Simulation summary

ordered Hf₀.₅Zr₁.₅Ag [P4mm] was studied in MS-B86bl, where its mean atomic volume equals 21.0 Å³/atom.
Cs₂AuCl [Cmcm] was studied in r2SCAN+rVV10, where its mean atomic volume equals 40.2 Å³/atom.
Within r2SCAN meta-GGA, InAl₄PAs₄ [R3m] (+1.5% strain applied along the [0001] axis) is found to have a mean atomic volume of 23.6 Å³/atom.
Within r2SCAN meta-GGA, CuIn₃P₂S₂ [P4̄m2] is found to have a mean atomic volume of 23.5 Å³/atom.
Y₂Mn₃RuSi₄ [C222] was studied in DFT (PBEsol) (remark: doubtful: it relaxed to a cell whose proportions differ from the given one's by over 8%), where its mean atomic volume equals 15.5 Å³/atom.
Si [Ia3̄] (+0.5% equibiaxial strain in (111)) was studied in DFT (PBEsol), where its mean atomic volume equals 18.1 Å³/atom. Experiment gives unstrained Si (Ia-3) a volume of 18.26 Å³/atom (diffraction).
Within HSE06 hybrid DFT, AuIrS₂ [R3̄m] (+2% strain applied along the [0001] axis) is found to have a mean atomic volume of 19.3 Å³/atom.
Within PET-MAD-S 1.6 (machine-learned potential), Ti₂NbAl₉ [Fmmm] is found to have a mean atomic volume of 15.7 Å³/atom.
ZnGeAs2 [R3m] was studied in DFT (PBEsol), where its mean atomic volume equals 22.5 Å³/atom. Experiment gives ZnGeAs2 (I-42d) a volume of 22.40 Å³/atom (diffraction).
Within r2SCAN meta-GGA, LiMgTlF₄ [I4mm] is found to have a mean atomic volume of 15.3 Å³/atom.
Within DFT (PBEsol), HgZnSTe [I2₁2₁2₁] (-0.75% strain applied along the [001] axis) is found to have a mean atomic volume of 26.2 Å³/atom.
In2Ga3P3Te2Se [Pmm2] was studied in r2SCAN meta-GGA, where its mean atomic volume equals 25.9 Å³/atom.
RbHSe [P21/m] was studied in r2SCAN meta-GGA, where its mean atomic volume equals 29.4 Å³/atom.
Within r2SCAN meta-GGA, ZrCu₂In [Fm3̄m] is found to have a mean atomic volume of 16.3 Å³/atom. Measurements on it find a volume of 16.15 Å³/atom (diffraction).
ordered TlI₀.₅Cl₀.₅ [Amm2] was studied in r2SCAN+rVV10, where its mean atomic volume equals 34.5 Å³/atom.
Cd3Zn2Se2Te3 [Imm2] (-1% biaxial strain in the (010) plane) was studied in PET-OMat-S (machine-learned potential), where its mean atomic volume equals 30.5 Å³/atom.
Within HSE06 hybrid DFT, LaGa3Al4 [P4/mmm] is found to have a mean atomic volume of 20.1 Å³/atom.
BaLa₂Pt₃Sn₃ [R32] was studied in DFT (PBEsol), where its mean atomic volume equals 25.3 Å³/atom.
Within HSE06 hybrid DFT, Si₂Ge₃C [Imm2] (+1% equibiaxial strain in (001)) is found to have a mean atomic volume of 18.1 Å³/atom.
Within DFT (PBEsol), Au2Ag [Immm] is found to have a mean atomic volume of 16.8 Å³/atom.
Ta₄Nb₂MoW₅ [I4mm] was studied in r2SCAN meta-GGA, where its mean atomic volume equals 16.8 Å³/atom.
HfTaAl₂ [Cmmm] was studied in HSE06 hybrid DFT, where its mean atomic volume equals 17.6 Å³/atom.
Within DFT (PBEsol), Ta2WIr [Fm-3m] is found to have a mean atomic volume of 16.1 Å³/atom.
NaBiF₆ [R3̄] was studied in DFT (PBEsol), where its mean atomic volume equals 16.5 Å³/atom. When it is measured, the volume is 16.36 Å³/atom (diffraction).